* tetragonal SnAlZn4La6 in No. 139: PBEsol E_f -0.4 eV atom⁻¹
* cubic Au2S in No. 224: PBEsol bulk modulus B0 82 GPa; vs lab value: bulk modulus = 18.6 GPa (cubic cuprite-type, powder, 300 K, diamond-anvil cell synchrotron XRD)
* tetragonal Ir2MoMg in No. 123: LDA volume per atom 14 A^3/atom
* TiNiAl2 in Cmcm: r2SCAN Debye temperature (elastic) 552.5 K
* monoclinic Ga2S2Te in No. 9: r2SCAN orientationally averaged electronic relative permittivity εr,∞ 6.325, long-wavelength index of refraction (isotropic average) 2.515
* trigonal Ba2H3Cl in No. 164: r2SCAN me* 0.56 m0
* Ga2SeTe2 in Cc, -0.5% biaxial strain in the (010) plane: r²SCAN+D3(BJ)-ATM calculated band gap 1.5 eV; vs lab value: unstrained Ga2SeTe2 (defect zincblende, vacancies without long-range order, F-43m): band gap = 1.27 eV (optical transmission and reflectance)
* Ca2SnSe2S in Imm2, +2.25% biaxial strain in the (001) plane, other dimensions held: rSCAN calculated smallest direct gap 1.647 eV
* monoclinic CdZnHgSe3 in No. 9: LDA (remark: doubtful: it includes the strain energy of another functional's geometry) energy relative to the composition-weighted average of HgZn2Se3 and HgCd2Se3 in their Cc forms 1.723 meV/atom
* Mg2Zn3S4Te in R3m, +0.75% biaxial strain in the (0001) plane: r2SCAN (remark: without LO-TO splitting) highest phonon wavenumber at q = 0 (without LO–TO splitting) 398 cm⁻¹
* tetragonal Ni5GeAs in No. 123: AM05 (remark: doubtful: it includes the strain energy of another functional's geometry) E_f -0.2 eV atom⁻¹
* monoclinic Ga5InSe5S in No. 8, pressurized to 2 GPa: r²SCAN+D3(BJ) lattice parameter a 15.68 angstrom, length of lattice vector b 3.732 angstrom, cell parameter along the c axis 11.61 angstrom, ρ_calc 5.257 g cm⁻³, average nearest-neighbor distance 2.415 angstrom, shortest bond length from Se to its first coordination sphere 2.432 angstrom
* orthorhombic Cu4TiAgPt4 in No. 47, pressurized to 20 GPa: r2SCAN lattice parameter a 2.740 angstrom, length of lattice vector b 3.469 angstrom, cell parameter along the c axis 13.54 angstrom, ρ_calc 15.35 g cm⁻³, average nearest-neighbor distance 2.583 angstrom, shortest bond length from Pt to its first coordination sphere 2.564 angstrom
* orthorhombic SnZn4AuCuLa2Ge in No. 38: r²SCAN+D3(BJ) E_f -0.5 eV atom⁻¹
* rhombohedral IrTi3Nb2 in No. 166: SevenNet-0 (machine-learned potential) bulk modulus B0 156 GPa
* rhombohedral SnRb4P2 in No. 166: HSEsol lowest zone-center optical phonon frequency (negative if imaginary) -213.4 cm⁻¹
* α-cristobalite SiO2 in No. 92: TM volume per atom 13 A^3/atom; vs lab value: volume = 14.35 Å³/atom (diffraction)
* CrMoSi3C5 in R3m: PBEsol near-Fermi-level density of states (DOS, window half-width ≈ 0.2 eV) 0.189 states/eV per atom, spin polarization P close to the Fermi level 25.01 %, largest atomic spin magnetic moment 1.694 μB
* orthorhombic AlInPAs in No. 25, uniaxial strain ∥ [001]: -1.5%: LDA volume per atom 23 A^3/atom
* tetragonal ZnPt4Ge2 in No. 123: vdW-DF3-opt2 (remark: doubtful: it includes the strain energy of another functional's geometry) E_f -0.3 eV atom⁻¹
* rhombohedral AlLuSc2O6 in No. 148: LDA calculated smallest direct gap 4.428 eV
* tetragonal NbTiLa2Ge2 in No. 115, +2% (001) biaxial strain, out-of-plane dimension fixed: r2SCAN lowest zone-center optical phonon frequency (negative if imaginary) 76.09 cm⁻¹
* TlSiP in R3m: PBEsol bulk modulus B0 63 GPa
* trigonal Mg2CaS3 in No. 164: RS-DDH calculated band gap 4.1 eV